Computed values

Crystal & Symmetry & System & experiment & Functional & Remark & Result \\
\hline
Ti2VRuN4 & P-6m2 & - & - & DFT-r2SCAN & - & cell volume per atom 9.5 Å3/atom \\
NbPd3Ge2 & P6_3/mmc & - & - & DFT-PBEsol & doubtful: two programs disagree under PBEsol & refractive index at 589 nm 3.284; absorption index k at 589 nm 2.533 \\
ZrTeSe4 & C2/m & +3% biaxial strain in the (100) plane, other dimensions held & - & GW (G0W0 from r2SCAN) & - & calculated E_g^dir 0.996 eV \\
Y3In4Al2 & C2/m & - & - & DFT-PBEsol & - & heat of formation -0.49 eV/atom \\
Mn2Ag5Ga & Pbam & - & - & DFT-r2SCAN & not the ground state & net spin moment 1.05 μB per atom \\
MnRu4Pb3 & I4/mmm & - & - & DFT-PBEsol & - & cell volume per atom 16.6 Å3/atom \\
Ta7Ni & I4/mmm & at 4.5 GPa & - & DFT-r2SCAN & - & density of electronic states g(E) within roughly 0.2 eV on either side of the Fermi level 0.683 states/eV per atom \\
Ti2WSi3C6 & P3m1 & on the lattice of Hf2WSi3C6 & - & DFT-r2SCAN & - & density of electronic states g(E) within roughly 0.4 eV on either side of the Fermi level 0.225 states/eV per atom \\
Nb4Ta3Mo2 & P-3m1 & at 6 GPa & - & r2SCAN+SOC & doubtful & density of electronic states g(E) within roughly 0.2 eV on either side of the Fermi level 0.959 states/eV per atom \\
TiRuSi & Pnma & +2% uniaxial strain along [010] & unstrained TiRuSi (Ima2): volume 14.16 Å³/atom (diffraction) & DFT-HSE06 & - & cell volume per atom 14.4 Å3/atom \\
Ti2V4Pd3 & Fmm2 & +4.5% shear strain between [010] and [001] & - & vdW-DF2 & - & density of electronic states g(E) within roughly 0.2 eV on either side of the Fermi level 1.556 states/eV per atom; strain energy 6.807 meV atom⁻¹; shear stress τ 2.997 GPa \\
Pt2Cd2SeTe3 & I4/mmm & - & - & PET-MAD-S 1.6 (machine-learned potential) & - & bulk modulus K 76 GPa \\
cubic BaPbO3 & Pm-3m & - & - & DFT-HSE06 & - & density of electronic states g(E) within roughly 0.2 eV on either side of the Fermi level 0.075 states/eV per atom \\
C5H4N2O3S2 & P-1 & -1.2% biaxial strain in the (001) plane & - & CAM-B3LYP & - & calculated E_g^dir 6.183 eV \\
NbPt3 & Pm-3m & -0.75% uniaxial strain along [001] & - & r2SCAN+SOC & - & density of electronic states g(E) within roughly 0.2 eV on either side of the Fermi level 1.296 states/eV per atom; mean Fermi speed 2.362 10⁵ m/s; strain energy 0.503 meV atom⁻¹; uniaxial normal stress (compression negative) -1.398 GPa \\
MgZn4O5 & Immm & +1% biaxial strain in the (001) plane & Zn0.8Mg0.2O (alloy, Fm-3m): smallest direct gap 4.73 eV (film, abstract says band gap) & DFT-r2SCAN & - & calculated E_g^dir 1.907 eV \\
famatinite-type In3GaAs4 & - & - & - & BEEF-vdW & - & Voigt–Reuss–Hill shear modulus 26.89 GPa; Young's modulus (Voigt–Reuss–Hill average) 67.97 GPa; C11 72.10 GPa; C12 35.81 GPa; C13 36.03 GPa; C33 71.78 GPa \\
CaMgCu2Al2 & P-3m1 & - & - & SevenNet-0 (machine-learned potential) & - & bulk modulus K 63 GPa \\
ZrIr & Pmma & - & - & MACE-MPA-0 (machine-learned potential) & - & heat of formation -0.79 eV/atom \\
Y6N5F & C2/m & - & - & DFT-r2SCAN & - & cell volume per atom 14.7 Å3/atom \\
Ti2NbTe4 & C2/m & +1.5% biaxial strain in the (001) plane & - & DFT-PBEsol & - & first-shell Nb bond distance (max.) 3.196 Å; ε_⊥ (normal to the (001) plane) -0.783 % \\
Ca2MoO5 & C2 & - & - & DFT (LDA) & doubtful & average electron effective mass 3.16 m₀ \\
Ga4AlInN6 & Cmmm & +0.8% uniaxial strain along [001] & - & HISS & - & cell volume per atom 9.6 Å3/atom \\
Lu4ScIn5 & P4/mmm & - & - & DFT-PBEsol & - & calculated energy band gap 0.00 eV \\